ordered TiS$_{0.25}$Te$_{1.75}$ [No. 6] / rev-vdW-DF2 / theoretical density 5.942 g/cm3 / ⟨d$_{NN}$⟩ 2.687 Å / lattice parameter along the a axis 6.374 Å / unit-cell parameter b 3.692 Å / lattice parameter c 13.41 Å / β (conventional cell) 98.65 degrees
SrHf$_{3}$O$_{6}$ [No. 123] / GGA-PBEsol / theoretical density 8.849 g/cm3 / ⟨d$_{NN}$⟩ 2.191 Å / lattice parameter along the a axis 4.071 Å / lattice parameter c 8.144 Å / first-shell ⟨d⟩ at the Hf site 2.433 Å
Ti3ReS7Te [P3m1] / rVV10 / theoretical density 4.717 g/cm3 / ⟨d$_{NN}$⟩ 2.479 Å / lattice parameter along the a axis 3.375 Å / lattice parameter c 24.33 Å / ⟨d$_{NN}$⟩ (Ti site, 6-fold coordination) 2.464 Å
CaGaScN$_{2}$ [No. 160] / GGA-PBEsol / theoretical density 4.373 g/cm3 / ⟨d$_{NN}$⟩ 2.168 Å / lattice parameter along the a axis 3.255 Å / lattice parameter c 22.69 Å / ⟨d$_{NN}$⟩ (Ga site, 3-fold coordination) 2.118 Å
Mg$_{2}$GeCoO$_{4}$ [No. 160] / GGA-PBE / theoretical density 4.824 g/cm3 / ⟨d$_{NN}$⟩ 2.157 Å / lattice parameter along the a axis 3.062 Å / lattice parameter c 31.06 Å / ⟨d$_{NN}$⟩ (Co site, 6-fold coordination) 2.153 Å
AgNa$_{2}$N [No. 123] / GGA-PBEsol / theoretical density 3.000 g/cm3 / ⟨d$_{NN}$⟩ 2.207 Å / lattice parameter along the a axis 4.807 Å / lattice parameter c 4.020 Å / ⟨d$_{NN}$⟩ (Na site, 2-fold coordination) 2.404 Å
BaSrTiZrO6 [F-43m] / GGA-PBEsol / theoretical density 5.753 g/cm3 / ⟨d$_{NN}$⟩ 2.157 Å / lattice parameter along the a axis 8.098 Å / ⟨d$_{NN}$⟩ (Ti site, 6-fold coordination) 1.966 Å
VAlO$_{3}$ [No. 148] / GGA-PBEsol / theoretical density 4.531 g/cm3 / ⟨d$_{NN}$⟩ 1.881 Å / lattice parameter along the a axis 4.842 Å / lattice parameter c 13.64 Å / minimum pair distance r$_{min}$ around V sites 1.981 Å
NaFeSe2 [C2221] / GGA-PBEsol / theoretical density 4.121 g/cm3 / ⟨d$_{NN}$⟩ 2.457 Å / lattice parameter along the a axis 8.814 Å / unit-cell parameter b 8.817 Å / lattice parameter c 9.822 Å / ⟨d$_{NN}$⟩ (Se site, 2-fold coordination) 2.315 Å
RuRh [No. 166] / GGA-PBEsol / theoretical density 12.63 g/cm3 / ⟨d$_{NN}$⟩ 2.660 Å / lattice parameter along the a axis 2.660 Å / lattice parameter c 13.13 Å / ⟨d$_{NN}$⟩ (Rh site, 12-fold coordination) 2.667 Å
ordered Ge$_{0.1}$Sn$_{0.9}$ [No. 160] / LDA / theoretical density 5.794 g/cm3 / ⟨d$_{NN}$⟩ 2.747 Å / lattice parameter along the a axis 4.521 Å / lattice parameter c 55.42 Å / ⟨d$_{NN}$⟩ (Sn site, 4-fold coordination) 2.778 Å
PtGe$_{2}$ [No. 64] / r²SCAN / theoretical density 10.78 g/cm3 / ⟨d$_{NN}$⟩ 2.576 Å / lattice parameter along the a axis 11.62 Å / unit-cell parameter b 6.015 Å / lattice parameter c 6.000 Å / ⟨d$_{NN}$⟩ (Pt site, 9-fold coordination) 2.659 Å
rock-salt CdS [Fm-3m] / GGA-PBE / theoretical density 5.766 g/cm3 / ⟨d$_{NN}$⟩ 2.750 Å / lattice parameter along the a axis 5.501 Å / minimum pair distance r$_{min}$ around Cd sites 2.750 Å; vs experiment: a = 5.464 Å (powder); CdS (greenockite, P63mc): density 4.9 g/cm³ (298 K, specific gravity)
AlIn3As4 [P-43m] / GGA-PBE / theoretical density 4.996 g/cm3 / ⟨d$_{NN}$⟩ 2.569 Å / lattice parameter along the a axis 6.065 Å / ⟨d$_{NN}$⟩ (As site, 4-fold coordination) 2.628 Å
CsCl-type RuSi / GGA-PBEsol / theoretical density 8.701 g/cm3 / ⟨d$_{NN}$⟩ 2.520 Å / lattice parameter along the a axis 2.910 Å / ⟨d$_{NN}$⟩ (Si site, 8-fold coordination) 2.520 Å; vs experiment: density 8.5 g/cm³ (β, B2), a = 2.9 Å (α, CsCl type)
In3GaP4 [Cm] / GGA-PBE / theoretical density 4.472 g/cm3 / ⟨d$_{NN}$⟩ 2.483 Å / lattice parameter along the a axis 13.71 Å / unit-cell parameter b 4.129 Å / lattice parameter c 7.168 Å / β (conventional cell) 99.91 degrees
PbSi$_{7}$C$_{8}$ [No. 156] / GGA-PBE / theoretical density 4.557 g/cm3 / ⟨d$_{NN}$⟩ 1.909 Å / lattice parameter along the a axis 3.167 Å / lattice parameter c 20.96 Å / ⟨d$_{NN}$⟩ (Pb site, 4-fold coordination) 2.178 Å
ZrTaSi$_{2}$ [No. 38] / GGA-PBE / theoretical density 8.052 g/cm3 / ⟨d$_{NN}$⟩ 2.647 Å / lattice parameter along the a axis 7.634 Å / unit-cell parameter b 3.733 Å / lattice parameter c 4.752 Å / ⟨d$_{NN}$⟩ (Zr site, 12-fold coordination) 2.946 Å
Sn$_{2}$HgN$_{2}$ [No. 99] / GGA-PBE / theoretical density 7.349 g/cm3 / ⟨d$_{NN}$⟩ 2.254 Å / lattice parameter along the a axis 4.375 Å / lattice parameter c 5.502 Å / ⟨d$_{NN}$⟩ (Sn site, 4-fold coordination) 2.311 Å
Co$_{3}$Fe [No. 221] / GGA-PBEsol / theoretical density 9.093 g/cm3 / ⟨d$_{NN}$⟩ 2.467 Å / lattice parameter along the a axis 3.489 Å / ⟨d$_{NN}$⟩ (Co site, 12-fold coordination) 2.467 Å
DyPtBi [No. 216], +2.4% biaxial strain in the (001) plane / GGA-PBEsol / theoretical density 12.38 g/cm3 / ⟨d$_{NN}$⟩ 2.913 Å / minimum first-shell distance around Dy 2.913 Å / maximum distance from Dy to its first-shell neighbors 2.913 Å / lattice strain perpendicular to the (001) planes -2.014 %
cubic BaTiO$_{3}$ [No. 221], -1.2% biaxial strain in the (001) plane / r²SCAN / theoretical density 6.155 g/cm3 / ⟨d$_{NN}$⟩ 2.147 Å / minimum first-shell distance around Ba 2.793 Å / maximum distance from Ba to its first-shell neighbors 2.822 Å / lattice strain perpendicular to the (001) planes 0.886 %; vs experiment: unstrained BaTiO3 (cubic perovskite, Pm-3m): density 6 g/cm³
HfZr$_{4}$WN$_{6}$ [No. 6] / GGA-PBEsol / theoretical density 9.870 g/cm3 / ⟨d$_{NN}$⟩ 2.218 Å / lattice parameter along the a axis 5.499 Å / unit-cell parameter b 3.195 Å / lattice parameter c 7.770 Å / β (conventional cell) 90.24 degrees
PbSnTe$_{2}$ [No. 25] / GGA-PBEsol / theoretical density 7.469 g/cm3 / ⟨d$_{NN}$⟩ 3.151 Å / lattice parameter along the a axis 4.502 Å / unit-cell parameter b 6.370 Å / lattice parameter c 4.505 Å / ⟨d$_{NN}$⟩ (Te site, 6-fold coordination) 3.185 Å